Computed values

[HSE06] BiNbO4 (space group Cmc21): theoretical bandgap energy = 3.6 eV; vs expt.: BiNbO4 (phase not stated): band gap 3.5 eV
[WC] WMoRu2 (space group Pmmm), on the lattice of WMoPt2: theoretical bandgap energy = 0.0 eV
[HSE06] intermetallic CaPd₂Pt₂Ag (space group Imm2): theoretical bandgap energy = 0.0 eV
[evGW@r2SCAN] CaMgTl₂Br₃Cl₃ (space group P1) (remark: doubtful: the cells may differ in a second way, such as a distortion that only some of them made, so their differences needn't come from the stated change): theoretical bandgap energy = 6.2 eV
[HISS] ordered In₀.₅Al₀.₅P (space group C2/m): theoretical bandgap energy = 0.0 eV; vs expt.: In0.5Al0.5P (zincblende random alloy, F-43m): smallest direct gap 2.6 eV (film, low-temperature optical absorption)
[HSE06] HgAlGaSe₂ (mercury aluminum gallium selenide) (space group C2/m): theoretical bandgap energy = 1.8 eV
[MS0] intermetallic Co₂NiRu₅ (space group I4/mmm): theoretical bandgap energy = 0.0 eV
[HSE06] NaNbS₃ (sodium niobium sulfide) (space group Amm2): theoretical bandgap energy = 0.2 eV
[rVV10] MoSTe (space group Cm), -1.5% uniaxial strain along [010]: theoretical bandgap energy = 0.7 eV
[DD-RSH-CAM+SOC] Sn2Ta2O7 (space group C2/m): theoretical bandgap energy = 3.2 eV
[r2SCAN+D3(BJ)] Ba2V2Se2OF2 (space group I4/mmm), +1.5% uniaxial strain along [100] (remark: not the ground state): theoretical bandgap energy = 0.4 eV
[PBEsol] PbMgSSe (space group C2/m): theoretical bandgap energy = 0.8 eV
[HSE06] InPO2S2 (space group P1), on the lattice of GaPO2S2: theoretical bandgap energy = 3.6 eV
[DSH] IrPTe (space group P2₁3): theoretical bandgap energy = 1.5 eV
[EV93] ordered Mg₀.₁₂₅Hg₀.₈₇₅S₀.₁₂₅Se₀.₈₇₅ (space group P3m1), on the lattice of MgCd7SSe7: theoretical bandgap energy = 0.0 eV
[RS-DDH] Gd₂O₂Se (gadolinium oxyselenide) (space group P3̄m1): theoretical bandgap energy = 3.2 eV; vs expt.: band gap 3.6 eV (powder)
[TPSSh] stannite Cu2CdSnSe4 (space group I-42m), -3.6% biaxial strain in the (100) plane, other dimensions held: theoretical bandgap energy = 0.4 eV; vs expt.: unstrained Cu2CdSnSe4 (I-42m): band gap 0.89 eV
[HSE06] ordered Ga₀.₅Al₀.₅As (space group Pmc2₁): theoretical bandgap energy = 1.8 eV
[HSE03] MgCd3S3Se (space group P3m1), at 2 GPa: theoretical bandgap energy = 1.9 eV
[N12] Tl₂InH₃F₆ (space group C2/m): theoretical bandgap energy = 3.1 eV
[r2SCAN0+SOC] ordered Hg₀.₅Zn₀.₅O (space group I4̄2d), on the lattice of CdZnO2: theoretical bandgap energy = 1.1 eV
[DD-r2SCANH] LaScF₆ (lanthanum scandium fluoride) (space group Fm3̄m), on the lattice of LaGaF6: theoretical bandgap energy = 12.7 eV
[HSE06] CaHe₂TiF₆ (space group Fm3̄m): theoretical bandgap energy = 7.1 eV
[r2SCAN] intermetallic TiMnCoSn (space group F4̄3m), +3% biaxial strain in the (001) plane, other dimensions held (remark: doubtful: the gap is so narrow that the bands may be crossed or inverted): theoretical bandgap energy = 0.1 eV
[optB88-vdW] SC16 GaAs (space group Pa-3): theoretical bandgap energy = 0.0 eV; vs expt.: GaAs (phase not stated): band gap 1.43 eV (low-temperature grown)
[PBEsol] Mg₂Ta₂O₇ (magnesium tantalum oxide) (space group Fd3̄m): theoretical bandgap energy = 2.9 eV
[evGW0@PBEsol] BaScSiF (space group P4/nmm), +0.75% biaxial strain in the (100) plane: theoretical bandgap energy = 1.8 eV
[PBEsol] HfTi₂Te₃H₆ (space group Cm): theoretical bandgap energy = 0.0 eV
[DD-r2SCANH] Cs₂PbZnF₆ (cesium lead zinc fluoride) (space group Fm3̄m), on the lattice of Rb2PbZnF6: theoretical bandgap energy = 7.8 eV
[HSE12] ordered Ta₀.₅Nb₀.₅S₁.₇₅Se₀.₂₅ (space group P3m1): theoretical bandgap energy = 0.0 eV
[HISS] Ti₃AlCN MAX phase (space group P3̄m1): theoretical bandgap energy = 0.0 eV
[PBEsol] Ca₂MgN₂ (calcium magnesium nitride) (space group C2/m): theoretical bandgap energy = 0.1 eV